Calculated properties

When trigonal Sr₂MgS₃ in P3̄m1 is calculated with PBEsol (remark: without LO-TO splitting), the highest zone-center phonon frequency is 311 cm-1. When CsRbK2ZnSb2 in R3m is calculated with PBEsol (remark: without LO-TO splitting), the highest zone-center phonon frequency is 282 cm-1. When shandite-type Ni₃In₂Se₂ (-0.75% biaxial strain in the (11-20) plane) is calculated with r²SCAN (remark: without LO-TO splitting), the highest zone-center phonon frequency is 338 cm-1. When hexagonal Pd2Ge in P-62m (+1.8% shear strain between [0001] and [11-20]) is calculated with SevenNet-l3i5 (machine-learned potential) (remark: without LO-TO splitting), the highest zone-center phonon frequency is 214 cm-1. When tetragonal AuCu in I4₁/amd is calculated with HSE06 (remark: without LO-TO splitting), the highest zone-center phonon frequency is 166 cm-1. When rhombohedral InAl₃PSb₃ in R3m (-3% uniaxial strain along [11-20]) is calculated with PET-OMAD-S+D3(BJ) (machine-learned potential) (remark: without LO-TO splitting), the highest zone-center phonon frequency is 427 cm-1. We ran r²SCAN on rhombohedral GaSb (gallium antimonide) in R3̄m (remark: without LO-TO splitting) and found that its highest zone-center phonon frequency is 246 cm-1. When GaSb (F-43m) is measured, the highest zone-centre phonon is 226 cm⁻¹ (by Raman scattering, on a bulk sample). When hexagonal CsAgTe in P6₃/mmc is calculated with PBEsol (remark: without LO-TO splitting), the highest zone-center phonon frequency is 143 cm-1. We ran PET-MAD-S 1.6 (machine-learned potential) on La3Y3Bi3Te2Se in Cm (at 4 GPa) (remark: without LO-TO splitting) and found that its highest zone-center phonon frequency is 165 cm-1. We ran PET-OMat-S (machine-learned potential) on trigonal InGaAlAs₃ in P3m1 (remark: without LO-TO splitting) and found that its highest zone-center phonon frequency is 345 cm-1. When Si2CGe in P-4m2 (-1.5% uniaxial strain along [100]) is calculated with PBEsol (remark: without LO-TO splitting), the highest zone-center phonon frequency is 643 cm-1. We ran r²SCAN on chalcopyrite lithium indium telluride in I4̄2d (+0.8% biaxial strain in the (110) plane) (remark: without LO-TO splitting) and found that its highest zone-center phonon frequency is 311 cm-1. We ran HSEsol on Mg3Sc3Zn2Al in P-62m (remark: without LO-TO splitting) and found that its highest zone-center phonon frequency is 336 cm-1. When rhombohedral Al₂NP in R3m is calculated with LDA (remark: without LO-TO splitting), the highest zone-center phonon frequency is 658 cm-1. We ran PET-OMAD-S+D3(BJ) (machine-learned potential) on orthorhombic LuScTe₂BrCl in Pmm2 (+1.5% biaxial strain in the (001) plane) (remark: without LO-TO splitting) and found that its highest zone-center phonon frequency is 276 cm-1. We ran HSEsol on Ge5Si3 in R3m (+1.2% uniaxial strain along [11-20]) (remark: without LO-TO splitting) and found that its highest zone-center phonon frequency is 420 cm-1. When rhombohedral GaAl₃AsSb₃ in R3m (+3% uniaxial strain along [1-100], other dimensions held) is calculated with r²SCAN (remark: without LO-TO splitting), the highest zone-center phonon frequency is 348 cm-1. When 2H-barium nickelate in P6₃/mmc (-2% uniaxial strain along [0001]) is calculated with SevenNet-0 (machine-learned potential) (remark: without LO-TO splitting), the highest zone-center phonon frequency is 539 cm-1. When rhombohedral BaHfSb₂ in R3̄m is calculated with PBEsol (remark: without LO-TO splitting), the highest zone-center phonon frequency is 145 cm-1. We ran PBEsol on WAlO4 in Cmmm (+3.6% biaxial strain in the (010) plane) (remark: without LO-TO splitting) and found that its highest zone-center phonon frequency is 805 cm-1. When hexagonal WTiMo₂S₈ in P6̄m2 is calculated with GFN1-xTB (tight binding) (remark: doubtful: it relaxed to a cell whose proportions differ from the given one's by over 8%; without LO-TO splitting), the highest zone-center phonon frequency is 439 cm-1. We ran HSE06 on Hf2RhCu3 in P4mm (at 16 GPa) (remark: without LO-TO splitting) and found that its highest zone-center phonon frequency is 232 cm-1. We ran optB88-vdW on α-germanium telluride (remark: without LO-TO splitting) and found that its highest zone-center phonon frequency is 148 cm-1. In experiments on GeTe (R3m), the highest zone-centre phonon is 122 cm⁻¹ (rhombohedral, A1 mode, Raman). When orthorhombic Rb₂PtSe₂ in Immm is calculated with PBEsol (remark: without LO-TO splitting), the highest zone-center phonon frequency is 218 cm-1.